r2SCAN+U predicts that Y7ScCr8Te8O48 (space group P-1) has a crystal density of 5.46 g/cm^3 and an energy relative to the most stable decomposition products of 6 meV/atom.
r2SCAN, against HSE06's band edges predicts that interstitial N in brookite TiO2 (space group Pbca) has a donor level below the CBM of 1.68 eV, an acceptor charge transition level referenced to the VBM of 2.19 eV and a depth of the deepest CTL from the closest band edge of 1.76 eV.
DFT-r2SCAN gives Zr4BN3 (space group C2/m) a shear modulus of 163 GPa and a Young's modulus of 396 GPa.
DFT-HSE06 predicts that BaCu4S4 (space group I4/m) has a theoretical Eg of 0.00 eV.
DFT-r2SCAN predicts that the (001) surface of MgPd5Te (space group P4/mmm) has an E_surf of 1.04 J/m^2.
DFT-r2SCAN predicts that Pt3Ru(SO4)4 (space group P-1) has a crystal density of 5.10 g/cm^3, an energy relative to the most stable decomposition products of 86 meV/atom and an energy of cohesion of 4.28 eV per atom.
DFT-r2SCAN gives La5Ru2 (space group C2/c) a V/N of 30.1 Å3/atom.
DFT-r2SCAN gives lithium disilicate (space group Ccc2) (non-spin-polarized) a theoretical direct band gap of 6.05 eV.
DFT-r2SCAN predicts that a (130)-oriented La3Ni3Ga surface (space group Cmcm) (non-spin-polarized) has an electron work function of 2.88 eV.
DFT-r2SCAN predicts that Mn11Sb8 (space group Pmn21) (remark: the magnetic order is undecided) has a largest atom-resolved magnetic moment of 4.23 μB, a magnetization of 0.38 T, an absolute spin polarisation at the Fermi level of 7 % and an energy advantage of parallel spin alignment over the best alternative arrangement of -18 meV per magnetic atom.
DFT-r2SCAN gives a (111)-oriented CaCu6O8 surface (space group Fm-3m) a ΔE_H* (r2SCAN) of -1.71 eV, an adsorption energy of CH3 calculated with the r²SCAN functional of -0.21 eV and a r2SCAN adsorption energy of H relative to that of CH3 of -1.51 eV.
r2SCAN+rVV10 gives PbS3 (space group P21/m) a crystal density of 4.73 g/cm^3, an energy relative to the most stable decomposition products of 82 meV/atom and an energy of cohesion of 3.34 eV per atom.
DFT-r2SCAN gives a (101)-oriented G-lanthanum disilicate surface (space group P21/c) an E_surf of 0.99 J/m^2.
DFT-r2SCAN gives Zr26NbP27 (space group Fm-3m) a shear modulus of 83 GPa and a Young's modulus of 209 GPa.
DFT-PBEsol gives InTaSe2 (space group P-6m2) a surface energy of the most stable facet and termination of 0.21 J/m^2 and a work function of the most stable termination of the lowest-energy surface of 5.35 eV.
r2SCAN+rVV10 predicts that a (110)-oriented TiTaN surface (space group P4/nmm) has an electron work function of 3.69 eV.
DFT-HSE06 gives Rb2PdSe2 (space group Immm) a theoretical Eg of 1.82 eV.
DD-r2SCANH gives calcium magnesium metasilicate diopside a difference between the lowest direct and fundamental band gaps (E_dir − Eg) in DD-r2SCANH of 0.00 eV.
DFT-r2SCAN predicts that La2MgGeO6 (space group R-3) has a V/N of 11.7 Å3/atom.
DFT-r2SCAN gives the point defect V_O⁰ in sodium indate (space group R-3m) (oxygen-rich environment) a defect formation energy of 4.69 eV.
DFT-r2SCAN gives LuFe2 (space group P63/mmc) an energy cost of the most favourable interchange of two atoms of different species of 1.89 eV.
r2SCAN+rVV10 predicts that RbLaS4 (space group P4/nbm) has a formation energy from the elements of -1.49 eV per atom.
DFT-HSE06 gives YBO2Se (space group Cmc21) a theoretical Eg of 3.33 eV. In experiments on it, the band gap is 3.45 eV (optical).
HSE06+D3 gives Mg2Ga2S5 (space group P-3m1) a formation energy from the elements of -1.22 eV per atom.